We ran optB88-vdW+U on CaZnO2 (P4/mmm) (remark: without LO-TO splitting) and found that its maximum zone-center phonon frequency (no LO-TO splitting) is 545 1/cm.
When Na2CdGeSe4 (I-42m) is calculated with vdW-DF3-opt1, the average volume per atom is 24 A^3/atom.
When Zr2SnC MAX phase (P63/mmc) is calculated with PBEsol, the phonon-limited basal-plane resistivity at 300 K is 14.87 μΩ cm, the phonon resistivity ρph parallel to c at T = 300 K is 26.27 μΩ cm, the dimensionless electron–phonon coupling λel-ph is 0.469 and the electron MFP at 300 K is 9.468 nm.
We ran r2SCAN on tetragonal CrC4 (P4/mnc) and found that its average volume per atom is 10 A^3/atom.
When tetragonal HfZr2Zn3 (P4/mmm) is calculated with r2SCAN+rVV10, the formation enthalpy is -0.3 eV per atom.
When rhombohedral Ti2Pt2GeSi (R3m) (-3% biaxial strain in the (0001) plane, other dimensions held) is calculated with PBEsol (remark: doubtful), the relative permittivity εr (electronic contribution, averaged over directions) is 17.95 and the directionally averaged long-wavelength refractive index is 4.236.
We ran MACE-MPA-0 (machine-learned potential) on tetragonal V2Ni4Al3Ga3 (I4/mmm) (remark: without LO-TO splitting) and found that its maximum zone-center phonon frequency (no LO-TO splitting) is 306 1/cm.
We ran CAM-B3LYP on tetragonal yttrium oxide fluoride (+1.5% shear strain between [110] and [001]) and found that its calculated E_gap is 9.7 eV. Experimentally, unstrained YOF (R-3m) has a band gap of 7.2 eV (powder).
When RbKTl2BrCl3 (Pm) is calculated with r2SCAN, the calculated E_gap is 3.9 eV.
When orthorhombic Sc2SnTe4 (Cmmm) is calculated with r2SCAN+SOC, the D(E) averaged from about 0.2 eV below to about 0.2 eV above EF is 0.368 states/eV per atom.
When orthorhombic Lu2Mn3NiSi4 (C222) is calculated with PBEsol, the volumetric mass density is 7.874 g/cm³, the average nearest-neighbor distance ⟨dNN⟩ is 2.424 angstrom, the cell length a is 5.398 angstrom, the lattice parameter b is 9.925 angstrom, the cell length c is 5.399 angstrom and the Si-site bond length averaged over the 5 nearest neighbours is 2.319 angstrom.
When c-boron monoarsenide (-3% uniaxial strain along [001]) is calculated with PBEsol, the energy difference ΔE with respect to the unstrained lattice is 9.465 meV per atom and the uniaxial stress (tension positive) is -7.257 GPa.
When NbAg4 (I4/m) is calculated with r2SCAN, the D(E) averaged from about 0.4 eV below to about 0.4 eV above EF is 0.769 states/eV per atom and the Γ-point frequency of the computational cell's topmost phonon branch is 180.3 1/cm.
When tetragonal Y2PtO2 (I4/mmm) is calculated with r2SCAN, the volumetric mass density is 7.815 g/cm³, the average nearest-neighbor distance ⟨dNN⟩ is 2.416 angstrom, the cell length a is 3.762 angstrom, the cell length c is 12.16 angstrom and the Y-site bond length averaged over the 4 nearest neighbours is 2.204 angstrom.
We ran r2SCAN on LiGaSeS (I212121) (+1.5% biaxial strain in the (001) plane, other dimensions held) (remark: without LO-TO splitting) and found that its maximum zone-center phonon frequency (no LO-TO splitting) is 334 1/cm.
When rhombohedral Mg2SeTe (R-3m) (at 2 GPa) is calculated with PBEsol (remark: doubtful), the Tr(κL)/3 at 300 K is 4.103 W m⁻¹ K⁻¹, the basal-plane (⊥ c) lattice thermal conductivity at T = 300 K is 3.976 W m⁻¹ K⁻¹, the lattice thermal conductivity κL along c at 300 K is 4.356 W m⁻¹ K⁻¹ and the Tr(κL)/3 at 300 K with zero isotopic mass variance is 4.184 W m⁻¹ K⁻¹.
We ran r2SCAN on tetragonal Ru2Co3Ag (P4/mmm) and found that its spin polarization ratio near the Fermi energy is -12.14 % and its max. atomic spin moment ms is 1.940 μB.
When orthorhombic Al3PAs2 (Imm2) is calculated with GFN1-xTB (tight binding), the softest optical mode frequency at q = 0 (negative if unstable) is 67.69 1/cm.
When NaBaSF (P4/nmm) is calculated with r2SCAN, the average volume per atom is 23 A^3/atom.
We ran r2SCAN on trigonal LiSrCuF6 (P312) (remark: without LO-TO splitting) and found that its maximum zone-center phonon frequency (no LO-TO splitting) is 519 1/cm.
We ran BLYP on trigonal SnGe7Pb4 (P3m1) and found that its formation enthalpy is 0.2 eV per atom.
When tetragonal TaVIr6Al4 (I4/mmm) is calculated with SOGGA, the θD from the mean sound velocity is 433.8 K.
We ran r2SCAN+D4 on rhombohedral BaSrTe2O6 (R-3) and found that its formation enthalpy is -2.0 eV per atom.
When cubic IrCo7 (Fm-3m) is calculated with r2SCAN, the volumetric mass density is 10.91 g/cm³, the average nearest-neighbor distance ⟨dNN⟩ is 2.534 angstrom, the cell length a is 7.168 angstrom and the Co-site bond length averaged over the 12 nearest neighbours is 2.534 angstrom.